r2SCAN+rVV10 run on CuMg₂GaTe₄ (I4̄2m) finished: cell volume per atom = 30 Å3/atom
r2SCAN+U run on lithium cobalt phosphate (LiCoPO₄) (Pnma) finished: cell volume per atom = 10 Å3/atom [experiment: volume = 10.17 Å³/atom (298 K, diffraction)]